DFT results

Within GGA-PBEsol, GdScTe2 in R-3m (remark: doubtful) is found to have a density of states within about 0.2 eV of the Fermi level of 1.030 states/eV per atom and a spin polarisation near the Fermi level of -45.38 %. Co3Pt2Cu3Al8 in Pmm2 (under biaxial strain of +2.4% in the (001) plane) was studied in r²SCAN, where its magnetic moment equals 0.1 μB per atom. Ga5P3As2 in R3m was studied in PET-OMat-S (machine-learned potential), where its shear modulus (Hill average) equals 44.18 GPa, its Young's modulus (Hill average) equals 108.9 GPa, its elastic constant C11 equals 133.3 GPa, its elastic constant C12 equals 38.94 GPa, its elastic constant C13 equals 30.13 GPa and its elastic constant C33 equals 144.9 GPa. Within GGA-PBEsol, T′-phase lanthanum cuprate (+1% strain applied along the [100] axis) is found to have a volume of 14 Å³ per atom. In experiments on unstrained La2CuO4 (Cmce), the volume is 13.58 Å³/atom (diffraction). Within GGA-PBEsol, Ti4NiP in P4/mcc (-0.75% biaxial strain in the (100) plane) is found to have a density of states within about 0.4 eV of the Fermi level of 1.018 states/eV per atom and an energy relative to the unstrained cell of 1.131 meV/atom. Within GGA-PBEsol, ordered In0.5Sc0.5N in P-4m2 (under biaxial strain of +0.5% in the (001) plane) is found to have a lattice constant a of 3.517 Å, a lattice constant c of 4.810 Å, a density of 5.240 g/cm³, a mean distance to the nearest neighbour of 2.112 Å, a shortest distance from In to its first shell of neighbours of 2.169 Å and a longest distance from In to its first shell of neighbours of 2.169 Å. Within PBE+D3(BJ), KLaSn2O6 in P4/mmm (-1.5% uniaxial strain along [001]) is found to have a calculated smallest direct gap of 1.939 eV. Within GGA-PBEsol, Ba2TiSnO6 in Pmm2 is found to have an electron effective mass of 0.35 electron masses. Ti2AuCuSi4 in P-4m2 (under 5 GPa) was studied in GGA-PBEsol, where its change in volume equals -3.196 %. TiPd2Hg in Fm-3m was studied in MS2, where its calculated band gap equals 0.0 eV. Within PBE+U, LiMn2O2F3 in Cmcm is found to have a formation energy of -2.6 eV per atom. CsMn2P2 in I4/mmm was studied in PW91, where its volume equals 22 Å³ per atom. Measurements on it find a volume of 23.87 Å³/atom (diffraction). Within GGA-PBE, ordered Ta0.5Nb0.5N in Cm is found to have a lattice constant a of 13.68 Å, a lattice constant b of 3.101 Å, a lattice constant c of 6.275 Å, a density of 11.55 g/cm³, a mean distance to the nearest neighbour of 2.171 Å and a β of the conventional cell of 101.9 °. Within PET-OMAD-S+D3(BJ) (machine-learned potential), ordered W0.25Mo0.75S2 in P-6m2 (remark: without LO-TO splitting) is found to have a highest zone-center phonon of 470 cm⁻¹. AuInSe2 in P3m1 was studied in MACE-MPA-0 (machine-learned potential), where its bulk modulus equals 29 GPa. Within GGA-PBE, ordered PbS0.25Se0.75 in P4/mmm is found to have a volume of 29 Å³ per atom. Ge2InGaTe5 in P3m1 was studied in GGA-PBE (remark: doubtful: it includes the strain energy of another functional's geometry), where its formation energy equals -0.1 eV per atom. TaMn2 Laves phase was studied in GGA-PBE (remark: doubtful), where its largest spin moment on one atom equals 0.002 μB. Within GGA-PBE, Hf2MnGa3 in Pbcm is found to have a formation energy of -0.3 eV per atom. LiW2O4 in Fd-3m (at 6 GPa) was studied in GGA-PBEsol, where its density of states within about 0.4 eV of the Fermi level equals 0.375 states/eV per atom. Within LDA, Pb2STe in Pm is found to have a calculated smallest direct gap of 0.371 eV. rutile iron(II) fluoride (under biaxial strain of +1% in the (001) plane) was studied in GGA-PBEsol, where its magnetic moment equals 0.0 μB per atom. Experimentally, FeF2 (amorphous) has a saturation moment per atom of 1.3 μB (film, approximate; saturated at high field, below 21 K, magnetization). Within PET-OMat-S (machine-learned potential), CaMnPb in P4/nmm (remark: not the ground state) is found to have an elastic constant C44 of 24.98 GPa, a Poisson's ratio (Hill average) of 0.254, a longitudinal speed of sound in a polycrystal of 3.376 km/s, a transverse speed of sound in a polycrystal of 1.938 km/s and an elastic Debye temperature of 215.7 K. Within PET-OMat-S (machine-learned potential), MoCr3O8 in P2/m (-1.6% uniaxial strain along [001]) is found to have a volume of 11 Å³ per atom. Within Stillinger-Weber (force field), Cd6Se5Te in P3m1 is found to have a shear modulus (Hill average) of 28.13 GPa, a Young's modulus (Hill average) of 71.21 GPa, an elastic constant C11 of 88.36 GPa, an elastic constant C12 of 32.54 GPa, an elastic constant C13 of 29.58 GPa and an elastic constant C33 of 95.89 GPa. Within GW (G0W0@PBE), cubic strontium titanate is found to have a calculated band gap of 3.2 eV. Experiment gives it a band gap of 3.25 eV (cubic perovskite). Within GGA-PBEsol, Cs3BrI2 in C2/m (under 3 GPa) is found to have a volume of 37 Å³ per atom. Y3Sc4AlN8 in Pmmm was studied in GGA-PBEsol, where its lowest optical phonon at the zone centre (negative if imaginary) equals -192.8 cm⁻¹. Within LAK, ordered Sn0.25Si0.75 in P3m1 is found to have a formation energy of 0.2 eV per atom. Within GGA-PBEsol, AlIn2GaO6 in R3 is found to have a volume of 11 Å³ per atom. Pb3S2Se in P-3m1 was studied in r²SCAN (remark: without LO-TO splitting), where its highest zone-center phonon equals 236 cm⁻¹. ZrCl4 in P2/c (on the lattice of SnCl4) was studied in PBE0, where its calculated smallest direct gap equals 5.609 eV.